{"compound": "monoclinic BaAl2SiS6", "space_group": "Cc", "method": "HSE06", "theoretical VBM–CBM gap [eV]": 4.11}
{"compound": "triclinic LiHfI4", "space_group": "P-1", "method": "r2SCAN+rVV10", "first-step mass loss due to I release [%]": 54.9}
{"compound": "BaMoO2", "space_group": "P4/mmm", "method": "r2SCAN+U", "magnetic moment [Bohr magnetons per atom]": 0.00}
{"compound": "orthorhombic Li2FeSiO4", "space_group": "Pmn21", "system": "bands: r2scan", "method": "r2SCAN", "W (frontier d-orbital bandwidth) [eV]": 2.26, "maximum hopping amplitude t_max of the frontier d bands [eV]": 0.165, "on-site energy spread within the frontier d manifold [eV]": 1.94}
{"compound": "rhombohedral Ba3Ho4O9", "space_group": "R3", "method": "HSE06", "remark": "4f moments left out", "magnetic moment [Bohr magnetons per atom]": 0.00}
{"compound": "orthorhombic VTcF7", "space_group": "Cmmm", "method": "r2SCAN+U", "volumetric mass density [g/cm3]": 3.86, "decomposition energy (negative if stable) [meV/atom]": 30}
{"compound": "tetragonal PaCuPO", "space_group": "P4/nmm", "method": "r2SCAN", "magnetic moment [Bohr magnetons per atom]": 0.22}
{"compound": "orthorhombic TlNO2", "space_group": "Amm2", "method": "HSE06", "theoretical minimum direct band gap [eV]": 3.18}
{"compound": "MgSc2O4", "space_group": "Cmc21", "method": "PBE", "magnetic moment [Bohr magnetons per atom]": 0.00}
{"compound": "trigonal Ag2ZrSe3", "space_group": "P31m", "method": "r2SCAN", "magnetic moment [Bohr magnetons per atom]": 0.00}
{"compound": "tetragonal Fe3Co3Si2", "space_group": "P-4m2", "method": "r2SCAN+rVV10", "magnetic moment [Bohr magnetons per atom]": 1.38, "observed": "Fe1.5Co1.5Si (alloy, Fm-3m): saturation moment per atom 1.405 μB (1.8 K, SQUID magnetometry)"}
{"compound": "triclinic SbBO3", "space_group": "P-1", "system": "NM calculation", "method": "r2SCAN", "theoretical minimum direct band gap [eV]": 4.25}
{"compound": "BaMnO2", "space_group": "C2/c", "method": "r2SCAN+U", "volumetric mass density [g/cm3]": 5.41, "decomposition energy (negative if stable) [meV/atom]": 44}
{"compound": "Mn4PtGa3", "space_group": "P4/mmm", "method": "r2SCAN", "largest atom-resolved magnetic moment [μ_B]": 3.67, "saturation magnetisation μ_0M_s [T]": 0.00, "spin polarization ratio at the Fermi energy (absolute value) [%]": 0.0, "min(E_non-FM) − E_FM [meV per magnetic atom]": -162}
{"compound": "tetragonal EuYN2", "space_group": "P4/mmm", "method": "r2SCAN", "volumetric mass density [g/cm3]": 7.29, "decomposition energy (negative if stable) [meV/atom]": 13, "cohesive energy of the solid [eV atom⁻¹]": 5.48, "N(E_F) [per eV per atom]": 0.80}
{"compound": "rhombohedral Mg2CdBi2", "space_group": "R3m", "method": "r2SCAN", "magnetic moment [Bohr magnetons per atom]": 0.00}
{"compound": "MoMnCo21B6", "space_group": "F-43m", "method": "r2SCAN", "enthalpy of formation [eV atom⁻¹]": -0.12}
{"compound": "Ti3In", "space_group": "Fm-3m", "method": "r2SCAN", "volumetric mass density [g/cm3]": 5.87, "decomposition energy (negative if stable) [meV/atom]": 55, "cohesive energy of the solid [eV atom⁻¹]": 4.25, "N(E_F) [per eV per atom]": 0.84}
{"compound": "CsFeMoF6", "space_group": "C2", "method": "r2SCAN+U", "volumetric mass density [g/cm3]": 3.28, "decomposition energy (negative if stable) [meV/atom]": 139}
{"compound": "orthorhombic Si2N3H", "space_group": "Cmc21", "method": "HSE06", "volume per atom [Å^3/atom]": 10.0}
{"compound": "LiCuGe", "space_group": "F-43m", "method": "r2SCAN", "volumetric mass density [g/cm3]": 5.19, "decomposition energy (negative if stable) [meV/atom]": 178, "cohesive energy of the solid [eV atom⁻¹]": 3.18, "N(E_F) [per eV per atom]": 0.40}
{"compound": "rhombohedral Li2OsNbO6", "space_group": "R3", "method": "r2SCAN", "enthalpy of formation [eV atom⁻¹]": -2.13}
{"compound": "orthorhombic TiFeAs", "space_group": "Pnma", "method": "r2SCAN+rVV10", "magnetic moment [Bohr magnetons per atom]": 0.00}
{"compound": "tetragonal NaMnO4", "space_group": "I41/a", "system": "NM calculation", "method": "r2SCAN", "enthalpy of formation [eV atom⁻¹]": -1.47}